First-principles data

crystal, symmetry, case, functional, result, measured
VCoSi, F-43m, -, DFT-PBEsol, ΔEf -0.61 eV/atom, -
Rb, Im-3m, -, DFT-r2SCAN, V/N 93.8 Å3/atom, "volume 88.23 Å³/atom (77 K, diffraction)"
MoW2, P-3m1, at the lattice parameters of TiW2, DFT-PBE, DOS within ~0.2 eV of EF 0.505 states/eV per atom; average vF 7.611 10⁵ m/s, -
pyrite-type PtBi2, Pa-3, -, DFT-PBE, calculated Eg 0.00 eV, "band gap 0 eV (a metal, no gap)"